Computed values

BiAsSe2Te, sheet, two layers, parallel, Te over Se
functional: PBE+D3(BJ)
bilayer binding energy: 0.255 J/m²

Nb1 S2, two-dimensional structure
functional: LDA
work function φ: 6.30 eV

hexagonal Cu2 Mg1 Si1 (space group P6_3/mmc, No. 194)
functional: PBE
electronic density of states near the Fermi level (within about 0.4 eV): 0.201 states/eV per atom

orthorhombic Ge1 Si1 (space group Pbcm, No. 57), SL with (m, n) = (2, 2)
functional: Tersoff (force field)
cell volume per atom: 21.3 Å^3/atom

orthorhombic Cr1 Mo1 (space group Cmme, No. 67), SL with (m, n) = (2, 2)
functional: PBEsol
mean Mo–neighbor distance (8 nearest neighbors): 2.638 angstrom

orthorhombic Cd1 S2 Zn1 (space group Pmmm, No. 47), SL with (m, n) = (3, 3)
functional: PBE
cell volume per atom: 18.7 Å^3/atom

tetragonal La1 Mg1 O4 Sc1 (space group I4mm, No. 107), SL with (m, n) = (1, 1)
functional: r2SCAN
formation energy from the elements: -3.30 eV atom⁻¹

tetragonal Ge1 Mg1 P2 (space group I-42d, No. 122)
functional: PBE
electron band mass: 0.15 m₀

Sb2 Se2 Te1, two-dimensional structure, bilayer, 0° twist, Se atop Te
functional: PBE+D3(BJ)
cell parameter a: 4.079 angstrom
mean NN distance: 2.905 angstrom
geometric thickness (center to center of the outermost atoms): 17.58 angstrom
centre-to-centre interlayer spacing: 10.59 angstrom

Ga1 Se1, two-dimensional structure
functional: LDA
computed minimum direct energy gap: 1.999 eV

trigonal Mo1 S1 Se2 Te1 W1 (space group P3m1, No. 156), SL with (m, n) = (2, 2)
functional: rev-vdW-DF2
cell volume per atom: 21.0 Å^3/atom

trigonal Bi1 Na1 Te2 (space group P3m1, No. 156)
functional: PBE
formation energy from the elements: -0.41 eV atom⁻¹

rhombohedral O3 W1 (space group R-3c, No. 167)
functional: PBEsol
remark: doubtful
directionally averaged hole effective mass (harmonic mean): 2.348 m₀

PtNiSe2, sheet, two layers, turned 180°, Se over Se
functional: rSCAN
electronic density of states near the Fermi level (within about 0.2 eV): 0.485 states/eV per atom

NaLiMgGeO4 (space group C2/m), 2 + 2 superlattice
functional: revPBE+D3(BJ)
remark: doubtful
directionally averaged hole effective mass (harmonic mean): 1.211 m₀

Se1 Te1 W1, two-dimensional structure, bilayer, 0° twist, Te atop Se
functional: optB88-vdW
computed minimum direct energy gap: 0.737 eV

monoclinic Mo1 Nb1 Ni6 (space group P2_1/m, No. 11), SL with (m, n) = (2, 2)
functional: WC
computed band-gap energy: 0.00 eV

NbReP2 (space group Pmm2)
functional: PET-OMAD-S (machine-learned potential)
cell volume per atom: 14.5 Å^3/atom

wurtzite ZnTe (space group P63mc)
functional: PBE
electron band mass: 0.08 m₀
measured: ZnTe (F-43m): electron mass = 0.124 m_e (conduction band edge)

BiSbSTe2, sheet, two layers, parallel, Te over Sb
functional: r²SCAN+D3(BJ)
computed minimum direct energy gap: 0.771 eV

Nb (space group Im-3m)
functional: r2SCAN
electronic density of states near the Fermi level (within about 0.4 eV): 1.341 states/eV per atom
direction-averaged ωp: 9.312 eV
orientationally averaged ρλ figure of merit: 3.950 10⁻¹⁶ Ω m²
measured: plasma energy = 7.91 eV (from infrared Drude fit, optical), product of resistivity and mean free path = 3.7 10⁻¹⁶ Ω m² (the empirical constant of Goodman and Kuhn)

trigonal Ba1 Bi4 Mg4 Sr1 (space group P-3m1, No. 164), SL with (m, n) = (1, 1)
functional: HSE06@PBE
computed band-gap energy: 1.00 eV

monoclinic Al1 As2 Ga1 In2 P2 (space group Pm, No. 6), SL with (m, n) = (1, 1)
functional: LDA
cell volume per atom: 23.8 Å^3/atom

trigonal Al1 B2 In1 N4 (space group P3m1, No. 156), SL with (m, n) = (1, 1)
functional: RPBE
directionally averaged hole effective mass (harmonic mean): 0.833 m₀